Calculated properties

With HSE06, we obtain for scheelite-type LuVO4 (space group I4_1/a, no. 88) (at 20 GPa) a computed smallest direct gap of 4.398 eV. In the lab, LuVO4 (I41/amd) at ambient pressure shows a band gap of 3.87 eV (luminescence excitation spectra). With HSE06, we obtain for Sr2N2Cl (space group C2/c, no. 15) (-3% biaxial strain in the (001) plane) a density of states within about 0.2 eV of the Fermi level of 0.114 states/eV per atom, an energy relative to the unstrained cell of 11.30 meV/atom and a mean in-plane stress, positive in tension of -3.357 GPa.